| formula | symmetry | case | method | remark | result | experiment |
|---|---|---|---|---|---|---|
| Cr$_{5}$Si | Cmmm, No. 65 | under 5 GPa | GGA-PBEsol | doubtful | volume 11.1 A^3/atom | - |
| PuCo$_{2}$Si$_{2}$ | Fmmm, No. 69 | +2.25% strain applied along the [100] axis | MACE-MPA-0 (machine-learned potential) | - | volume 15.2 A^3/atom | - |
| hexagonal Gd$_{2}$O$_{2}$S | P-3m1, No. 164 | +2.25% equibiaxial strain in (11-20), other strain components zero | r²SCAN | - | maximum local spin moment 6.756 Bohr magnetons | unstrained Gd2O2S (P-3m1): ordered moment 6.78 μB (powder, for Gd, 1.8 K, magnetisation plateau above 12 T) |
| Hf5W2 | R-3m | - | PET-MAD-S 1.6 (machine-learned potential) | doubtful: the cells may differ in a second way, such as a distortion that only some of them made, so their differences needn't come from the stated change | single-crystal elastic constant C11 171.1 GPa; single-crystal elastic constant C12 108.5 GPa; single-crystal elastic constant C13 82.41 GPa; single-crystal elastic constant C33 202.2 GPa; single-crystal elastic constant C44 19.70 GPa | - |
| InGa$_{4}$Al$_{2}$Sb$_{7}$ | R3m, No. 160 | -4.5% equibiaxial strain in (0001), other strain components zero | GGA-PBEsol | - | energy difference ΔE with respect to the unstrained lattice 52.67 meV atom⁻¹; average in-plane normal stress (+ tensile, − compressive) -6.921 GPa | - |
| Mn$_{3}$Cr$_{5}$Fe$_{3}$Si$_{5}$ | R3m, No. 160 | - | GGA-PBEsol | doubtful | volume 11.0 A^3/atom | - |
| CoPd$_{3}$GeSi$_{3}$ | Pm, No. 6 | - | r²SCAN | - | E$_{f}$ -0.44 eV atom⁻¹ | - |
| VWO$_{5}$ | C2/c, No. 15 | - | GGA-PBEsol | - | electronic density of states near the Fermi level (within about 0.4 eV) 0.378 states/eV per atom | - |
| NbMoRu$_{2}$Co$_{2}$ | Cm, No. 8 | under biaxial strain of -1% in the (001) plane | r²SCAN | - | lattice parameter a 5.339 Å; unit-cell parameter b 8.440 Å; lattice parameter c 7.174 Å; mass density 10.65 g/cc; mean NN distance 2.561 Å; shortest center-to-vertex distance in the Nb coordination polyhedron 2.555 Å | - |
| CaScAl$_{6}$ | P4/mmm, No. 123 | under biaxial strain of -3% in the (001) plane | PET-OMat-S (machine-learned potential) | - | volume 17.7 A^3/atom | - |
| Ni$_{2}$CuS$_{6}$ | C2/m, No. 12 | - | r2SCAN+D3(BJ) | - | E$_{f}$ -0.33 eV atom⁻¹ | - |
| Sc$_{5}$PSe$_{4}$ | I4/m, No. 87 | under 8 GPa | r²SCAN | - | lattice parameter a 8.400 Å; lattice parameter c 5.299 Å; mass density 5.078 g/cc; mean NN distance 2.574 Å; shortest center-to-vertex distance in the P coordination polyhedron 2.493 Å; longest P–neighbour distance in the first coordination sphere 2.649 Å | - |